Calculated properties

Pb3Si2C3 in P3m1, trigonal, lattice parameters set to Ge3Si2C3 values; DFT (LDA); calculated band gap 0.00 eV
Na4TeO5 in P-1, triclinic, under biaxial strain of -1.2% in the (100) plane; PET-OMat-S+D3(BJ) (machine-learned potential); volume 11.9 Å³/atom; vs experiment: unstrained Na4TeO5 (P-1): volume 11.88 Å³/atom (diffraction)
La4PdNiO8 in C2/m; DFT-PBE (remark: not the ground state); shortest distance from Ni to its first shell of neighbours 1.965 Å; longest distance from Ni to its first shell of neighbours 2.183 Å
Fe2CoCu intermetallic in P2/m, monoclinic; PET-OMat-S (machine-learned potential) (remark: without LO-TO splitting); highest zone-center phonon frequency 302 cm-1